First-principles data

Formula, Space group, System, Functional, Result, experiment
Ni3Si, Pm-3m, -, LAK, calculated bandgap energy 0.00 eV, "band gap = 0 eV (metallic, no gap)"
BaLiTeF, P4/nmm, -, PBE, cell volume per atom 25.3 A^3/atom, -
Cs2CdSe2O6, R-3m, -, LDA, me* 0.62 m₀, -
TiRuO4, Cmmm, +1.5% biaxial strain in the (100) plane, PBE, lattice parameter along the a axis 6.514 Å; b 6.762 Å; length of lattice vector c 3.013 Å; mass density 5.329 g/cc; mean nearest-neighbour distance 1.985 Å; shortest O–neighbor distance in the first coordination shell 1.962 Å, -
NbTaV2O8, Pm, +1.5% biaxial strain in the (001) plane, PBE, maximum first-shell bond length around tantalum 2.158 Å; out-of-plane strain normal to (001) -1.746 %, -
Ti3VB4, Pm, -, AM05, density of electronic states g(E) within roughly 0.2 eV on either side of the Fermi level 0.491 states/eV per atom, -
Ti4Nb2CN5, P-3m1, -, MS2, density of electronic states g(E) within roughly 0.4 eV on either side of the Fermi level 0.341 states/eV per atom, -
MoSi3C4, P3m1, -, MACE-MPA-0 (machine-learned potential), frequency of the lowest Γ-point optical mode (negative values denote imaginary frequencies) 96.32 1/cm, -
Hf2Nb2TiC5, I4mm, at 8 GPa, LDA (VWN), calculated bandgap energy 0.00 eV, -
Ba2BiTaO6, Pmm2, +1.5% biaxial strain in the (100) plane, PBE, "strain energy per atom 2.278 meV per atom; average in-plane normal stress (+ tensile, − compressive) 1.519 GPa", -
rocksalt RbBr, -, at 0.5 GPa, PET-MAD-S 1.6 (machine-learned potential), cell volume per atom 40.2 A^3/atom, RbBr (Fm-3m) at ambient pressure: volume = 40.65 Å³/atom (diffraction)
YInAlN3, I4mm, -, PBE, me* 0.12 m₀, -
Mg3Zn3S5Se, P3m1, -, revPBE, hole effective mass (harmonic mean over directions) 0.467 m₀, -
Au4In7Sb, Amm2, at 1 GPa, PBEsol, lattice parameter along the a axis 4.622 Å; b 9.263 Å; length of lattice vector c 13.02 Å; mass density 10.21 g/cc; mean nearest-neighbour distance 2.810 Å; shortest Sb–neighbor distance in the first coordination shell 2.836 Å, -
WTi3Si4, Pmm2, -, PET-MAD-S 1.6 (machine-learned potential), formation energy per atom -0.35 eV atom⁻¹, -
CsRbClI, R3m, on the lattice of CsKClI, HSE06@PBE, calculated Eg^dir 4.846 eV, -